Calculated properties

Task: estimate the SevenNet-0+D3(BJ) (machine-learned potential) result for KScTe2 (space group R-3m).
Answer: volume 31.2 Å³/atom

When TiSi (Pnma) is measured, a = 6.55, b = 3.64, c = 4.99 Å (published cell of synthetic TiSi, on the paper's own axes). When unstrained TiSi (FeB type, Pnma) is measured, the density is 4.34 g/cm³.
Task: estimate the DFT (r2SCAN) result for FeB-type TiSi (space group Pnma) (-1% biaxial strain in the (001) plane).
Answer: lattice constant a 6.441 Å, lattice constant b 3.597 Å, lattice constant c 5.013 Å, density 4.343 g/cm³, mean distance to the nearest neighbour 2.466 Å and shortest distance from Ti to its first shell of neighbours 2.554 Å

Q: What does MS0 give for cubic Y₂CuIn (space group Fm3̄m)?
A: The theoretical band gap is 0.00 eV.

Q: What does hybrid DFT (HSE06) give for tetragonal Sc₂AgGa (space group P4/mmm) (remark: doubtful: it includes the strain energy of another functional's geometry)?
A: The energy of formation is -0.50 eV/atom.

Task: estimate the DFT (r2SCAN) result for cubic TiPtSi (space group F4̄3m) (under 6 GPa).
Answer: lattice constant a 5.810 Å, density 9.180 g/cm³, mean distance to the nearest neighbour 2.516 Å, shortest distance from Pt to its first shell of neighbours 2.516 Å, longest distance from Pt to its first shell of neighbours 2.516 Å and change in volume -3.058 %

Q: What does DFT (r2SCAN) give for Hf3ZrB4 (space group Cm)?
A: The volume is 13.1 Å³/atom.

Task: estimate the PET-OMAD-S (machine-learned potential) result for tetragonal Ca₂CuAl₇ (space group P4mm).
Answer: volume 19.6 Å³/atom

Q: What does optB86b-vdW give for tetragonal Ca₂La₄Sn₂AsN (space group I4/mmm) (remark: doubtful: it includes the strain energy of another functional's geometry)?
A: The energy of formation is -0.91 eV/atom.